compound  symmetry  case  theory  remark  result  expt.
TeO3  R-3c  -  r²SCAN+rVV10  -  density 6.42 g/cm³; energy above competing phases -74 meV/atom; cohesive energy 3.78 eV/atom  density 5.07 g/cm³
CaNi4B  P6/mmm  -  the RPA on the bulk modulus (on r²SCAN's orbitals)  -  bulk modulus by the RPA 142 GPa  -
Gd3Co2Ge4  C2/m  (20-1) surface  r²SCAN  -  work function 3.08 eV  -
vacancy-ordered double perovskite Cs2TeBr6  Fm-3m  -  HSE  -  calculated band gap 2.51 eV  optical gap 2.68 eV (powder, UV-visible absorption)
Nb₃O(101̄0)  R3̄c  -  r²SCAN  -  work function 3.55 eV  -
Ni₃V₃Nb₆C₂  Imm2  -  r²SCAN  -  volume 13.6 Å³ per atom  -
KCaCl3  Pm-3m  (100) surface  r²SCAN+rVV10  -  surface energy 0.28 J/m²  -
Al₃Fe₈  R3̄m  -  r²SCAN  -  formation energy -0.17 eV per atom  -
MoYB₄  Pbam  -  r²SCAN  -  density 5.96 g/cm³; energy above competing phases -41 meV/atom; cohesive energy 6.43 eV/atom  -
LiNi3AlO5  Cm  (010) surface  r²SCAN  -  ionization energy 4.82 eV  -
Pb₂ScSbO₆ (lead scandium antimonate)  Imm2  -  HSE  -  calculated least direct gap 4.12 eV  -
Ga₃Ir₂La  Cmcm  -  r²SCAN  -  shear modulus 48 GPa; Young's modulus 129 GPa  -
RhMn₃As₄(211̄)  P2/m  -  r²SCAN  -  surface energy 0.87 J/m²  -
Cd₄HgS₅  R3m  -  r²SCAN+rVV10  -  density 5.35 g/cm³; energy above competing phases 12 meV/atom; cohesive energy 2.81 eV/atom  Cd4HgS5 (phase not stated): density 5.492 g/cm³ (orthorhombic, X-ray density from lattice parameters)
KCl₅(203̄)  Cm  -  r²SCAN+rVV10  -  surface energy 0.15 J/m²  -
Cu2SiSe3  Cc  -  an optimally tuned hybrid with spin-orbit coupling  -  calculated band gap 1.46 eV  -
Cr₂MgSe₄  Fd3̄m  -  r²SCAN  -  density 4.79 g/cm³; energy above competing phases -16 meV/atom; cohesive energy 3.72 eV/atom  -
Ga₂Cu₂Te₃S(201̄)  C2  -  r²SCAN+rVV10  -  surface energy 0.57 J/m²  -
RbCO2F  Pnma  -  r²SCAN  -  magnetic moment 0.00 μB per atom  -
GaMg₂AgS₄  I4̄2m  -  G0W0 from r²SCAN, before the exciton  -  calculated band gap by G0W0, before the exciton 3.72 eV  -
InMnPd₂  Fm3̄m  -  r²SCAN  -  density 9.80 g/cm³; energy above competing phases -4 meV/atom; cohesive energy 4.02 eV/atom; states at Fermi level 0.41 per eV per atom  -
ScAsS₄  P1̄  -  r²SCAN+rVV10  -  mass that the first step gives off as S 12.9 %  -
Ir₈Fe₃(312̄)  C2/m  -  r²SCAN+rVV10  -  work function 5.34 eV  -
SnGeSe₂  Pmc2₁  -  r²SCAN+rVV10  -  magnetic moment 0.00 μB per atom  -
ScBi₃O₆  R3̄  -  derived from DFT (r²SCAN)  -  band gap of the r2SCAN run from which G0W0 starts 2.80 eV  -
chondrodite (Mg₅Si₂O₈F₂)  -  -  HSE  -  calculated least direct gap 7.02 eV  -
Zr3S4  Cmmm  -  r²SCAN  -  bulk modulus 103 GPa  -
Ni₂GdB₂  I4/mmm  -  r²SCAN  -  formation energy -0.44 eV per atom  -
Al₄CO₄ (aluminum tetraoxycarbide)  Cmc2₁  -  diffusion Monte Carlo on cohesion (with LDA's fixed nodes, against r²SCAN)  -  correction by diffusion Monte Carlo to the cohesive energy -0.05 eV per atom  -
half-Heusler SnPtTi  -  light: 638, lifetime: 1, gap: G0W0, bands: semilocal  G0W0 from r²SCAN, with r²SCAN's spin-orbit correction  -  calculated band gap in the cell 0.87 eV  -
CoSm₂BaO₅  Immm  double counting: fixed, bands: pbesol, kelvin: 600  PBEsol+DMFT at 600 K with a fixed double counting, paramagnetic  4f levels left out; 4f moments left out  paramagnet's gap by DMFT 2.12 eV; paramagnet's largest lasting local moment along one axis by DMFT 2.71 μB; largest instantaneous local moment along one axis by DMFT 2.76 μB  -
BaCsI₃  Pnma  -  r²SCAN  -  density 4.26 g/cm³; energy above competing phases 11 meV/atom; cohesive energy 3.27 eV/atom  BaCsI3 (phase not stated): density 4.8 g/cm³ (single crystal, Eu-doped)